Simulation summary

ScTeBr [C2/m, no. 12] was studied in r2SCAN+D3(BJ) (remark: without LO-TO splitting), where its top zone-centre optical mode equals 289 cm^-1.
Sr₂Ni₂Ru₂Si₃Ge [C2, no. 5] (ε_biax = +0.75% in the (001) plane) was studied in r2SCAN, where its longest Ru bond length in the first coordination shell equals 2.420 Å and its perpendicular strain ε⊥ along the (001) normal equals -0.325 %.
Within HSE06, SrPb₃S₄ [R-3m, no. 166] (+1% strain applied along the [1-100] axis) is found to have a V/N of 27 Å³ per atom.
Within PBEsol, PrCoSi [P4/nmm, no. 129] is found to have a magnetic moment of 0.6 μB/atom.
Within HSE06, YBiCu₂O₄ [P-6m2, no. 187] ((2,2) superlattice) is found to have a median optical transition energy of 7.198 eV.
Within HSE06, ZrTiPd [P4/nmm] (+1.6% biaxial strain in the (001) plane, other dimensions held) is found to have a softest optical mode frequency at q = 0 (negative if unstable) of 75.33 cm^-1.
Within MACE-MPA-0 (machine-learned potential), MgCd₂Hg₂O₅ [P1, no. 1] (remark: doubtful: the cell and its end members may not have kept one structure) is found to have a ΔH_mix relative to MgCd₄O₅ (I-4) and MgHg₄O₅ (I-4) of 0.860 meV/atom.
Within LDA (VWN)+SOC, MgMoPt6 [P4/mmm] is found to have an electronic density of states near the Fermi level (within about 0.2 eV) of 0.647 states/eV per atom.
scheelite-type hafnium silicate (ε_biax = -2.4% in the (110) plane) was studied in LDA, where its calculated Eg equals 4.8 eV. Experiment gives unstrained HfSiO4 (amorphous) a band gap of 6.0 eV.
RuB2 [Pmmn] was studied in PET-OMat-S (machine-learned potential) (remark: without LO-TO splitting), where its top zone-centre optical mode equals 801 cm^-1.
Within LDA, B2 CoGa [Pm-3m] is found to have an E_f of -0.4 eV/atom. As measured, it has a formation enthalpy of -71 kJ/mol (B2).
Nb₃Ni₂ [I4/mmm, no. 139] (in the Nb₃Pd₂ lattice) was studied in r2SCAN, where its electronic density of states near the Fermi level (within about 0.2 eV) equals 1.004 states/eV per atom.
bismuth selenobromide [P2₁/m, no. 11] (in the BiTeBr lattice) was studied in GW (G0W0@PBE), where its calculated Eg^dir equals 2.537 eV. Experimentally, BiSeBr (Pnma) has a smallest direct gap of 1.54 eV (film, room-temperature photoluminescence peak).
Within r2SCAN, KCl₂ [I4/mmm, no. 139] is found to have a D_calc of 1.877 g cm⁻³, an average nearest-neighbour interatomic distance of 2.674 Å, a unit-cell parameter a of 4.333 Å, a lattice parameter c of 20.73 Å and an avg. NN distance at the K site (9 neighbors) of 3.430 Å.
V8N [Fm-3m] was studied in optB86b-vdW (remark: doubtful: it includes the strain energy of another functional's geometry), where its E_f equals -0.2 eV/atom.
Within HSE06, Mg₅SSe₄ [I4/mmm, no. 139] (ε_biax = -1.5% in the (001) plane) is found to have a calculated Eg of 2.8 eV.
SrNi₂As₂ [I4/mmm, no. 139] (ε_biax = +1.5% in the (100) plane) was studied in HSE06 (remark: without LO-TO splitting), where its top zone-centre optical mode equals 230 cm^-1.
Within r2SCAN, CoNiGe2Si2 [R-3m] is found to have a ρ0λ along c of 18.66 10⁻¹⁶ Ω m².
Cs₂Na₂Mg₄As₃P [I4mm, no. 107] (at 8 gigapascals) was studied in PBEsol, where its softest optical mode frequency at q = 0 (negative if unstable) equals 60.65 cm^-1.
Within PET-MAD-S 1.6 (machine-learned potential), Pb2SeTe [Pmm2] is found to have a softest optical mode frequency at q = 0 (negative if unstable) of -44.52 cm^-1.
RbMg₄P₂As [P4/mmm, no. 123] was studied in LDA, where its electron effective mass m* equals 0.35 m0.
TiNbAl₄ [F-43m, no. 216] was studied in WC, where its V/N equals 16 Å³ per atom.
MgZn₃Te₃Se [Amm2, no. 38] was studied in HSE06, where its E_f equals -0.7 eV/atom.
Within r2SCAN, In₃Al₂GaP₅Bi [Cm, no. 8] is found to have a V/N of 25 Å³ per atom.
Within r2SCAN, TiNb5Al2C4 [P3m1] is found to have a V/N of 13 Å³ per atom.
Within HSE06, MgNiP [P4/nmm, no. 129] is found to have a calculated Eg of 0.0 eV.
Within PBEsol, MnAgF₆ [R-3, no. 148] is found to have a softest optical mode frequency at q = 0 (negative if unstable) of 65.04 cm^-1.
Within SCAN+rVV10, Al₃As₂Sb [P3m1, no. 156] is found to have an electron effective mass m* of 0.32 m0.
Ca₃SnS₄ [P4/mmm, no. 123] was studied in HSE06, where its E_f equals -1.8 eV/atom.
Within sX-LDA, CsTlSe [P4/nmm, no. 129] is found to have a calculated Eg of 1.1 eV.
Within r2SCAN, monoclinic HfO2 [P21/c] is found to have an average bond length from Hf to its 7 closest atoms of 2.146 Å.
Cu₂ZnI₂Cl₂ [Cmm2, no. 35] was studied in GFN1-xTB (tight binding), where its vL (polycrystal) equals 3.289 km/s, its polycrystalline transverse sound velocity equals 1.660 km/s and its θD^el equals 182.8 K.